Computed values

We ran r2SCAN on Y2GaSb4 (P-4m2) and found that its energy of formation is -0.74 eV per atom.

We ran HSE06 on TlAlO2 (P63/mmc) and found that its density of states within about 0.2 eV of the Fermi level is 0.078 states/eV per atom.

When Sc2HfAlC (P4/mmm) is calculated with r2SCAN, the energy of formation is -0.70 eV per atom.

When In4BP5 (I-4m2) (on the lattice of Ga4BP5) is calculated with r2SCAN, the density of states within about 0.2 eV of the Fermi level is 0.031 states/eV per atom.

When Ba5SSe4 (Immm) is calculated with PET-OMat-S (machine-learned potential), the shear modulus (Hill average) is 21.30 GPa, the Young's modulus (Hill average) is 53.44 GPa, the Poisson's ratio (Hill average) is 0.254, the longitudinal speed of sound in a polycrystal is 3.713 km/s, the transverse speed of sound in a polycrystal is 2.131 km/s and the elastic Debye temperature is 212.2 K.

When YTiN2 (C2/m) is calculated with HSE06, the theoretical band gap is 0.00 eV.

When HfZrCo2Zn (Imm2) (+0.75% uniaxial strain parallel to [010]) is calculated with HSE06, the theoretical band gap is 0.00 eV.

We ran PET-OMat-S (machine-learned potential) on Ag4Cd2InGa (Cmmm) and found that its lowest optical phonon at the zone centre (negative if imaginary) is 38.14 cm⁻¹.

When SnHg4Se2Te3 (R3m) is calculated with HSE06, the volume is 26.8 Å³ per atom.

We ran vdW-DF3-opt2 on Mg2Hg2Se3Te (R3m) (+2% biaxial strain parallel to (11-20)) and found that its volume is 30.4 Å³ per atom.

We ran EV93 on Na2Fe2OTe2 (I4/mmm) (at the lattice parameters of Na2Fe2OSe2) and found that its density of states within about 0.2 eV of the Fermi level is 0.523 states/eV per atom, its spin polarisation near the Fermi level is -0.56 % and its largest spin moment on one atom is 3.297 μB.

We ran B1WC on CuScSe2 (I-42d) and found that its volume is 23.6 Å³ per atom.

We ran MACE-MPA-0 (machine-learned potential) on GaSbO3 (R3m) (remark: doubtful: the cell is unstable against strain in DFT) and found that its elastic constant C11 is 185.5 GPa, its elastic constant C12 is 93.37 GPa, its elastic constant C13 is 11.10 GPa, its elastic constant C33 is 131.0 GPa and its elastic constant C44 is 2.22 GPa.

When Y2ScInN4 (Cmmm) (+2.4% biaxial strain in the (001) plane, other dimensions held) is calculated with PBEsol (remark: without LO-TO splitting), the top optical phonon is 580 cm⁻¹.

We ran rVV10 on GeAs2Te4 (R-3m) (-1.2% uniaxial strain parallel to [1-100]) and found that its energy relative to the unstrained cell is 0.853 meV/atom and its uniaxial stress, positive in tension is -0.777 GPa.

When Ti2Zr4B3C (C2) is calculated with PBEsol, the theoretical band gap is 0.00 eV.

As measured, unstrained Sb2Se2Te (R3m) has a volume of 28.79 Å³/atom (diffraction). When Sb2Se2Te (R-3m) (-2% uniaxial strain parallel to [11-20]) is calculated with r2SCAN+D3(BJ), the volume is 28.6 Å³ per atom.

We ran HISS+SOC on CaZrO3 (calcium zirconate) (Cmcm) and found that its mean electron mass is 0.75 electron masses.

We ran MACE-MPA-0 (machine-learned potential) on YNiHgGe2 (I-4m2) (+2.25% (001) biaxial strain, out-of-plane dimension fixed) (remark: without LO-TO splitting) and found that its top optical phonon is 215 cm⁻¹.

When MgYPd4 (F-43m) is calculated with PET-OMat-S (machine-learned potential) (remark: without LO-TO splitting), the top optical phonon is 283 cm⁻¹.

When CaPbO2S (P4mm) (at the lattice parameters of CaSnO2S) is calculated with r2SCAN, the mean distance to the nearest neighbour is 2.225 Å and the mean distance from the Pb site to its 4 nearest neighbours is 2.130 Å.

We ran PBEsol on Zn2HgAsI3 (Pm) and found that its volume is 33.4 Å³ per atom.

When Be2Ta (P6/mmm) (on the lattice of Be2Zr) is calculated with r2SCAN, the mean distance to the nearest neighbour is 2.380 Å and the mean distance from the Ta site to its 12 nearest neighbours is 2.737 Å.

When Rb2HgTe (Fm-3m) is calculated with MS2, the theoretical smallest direct gap is 2.122 eV.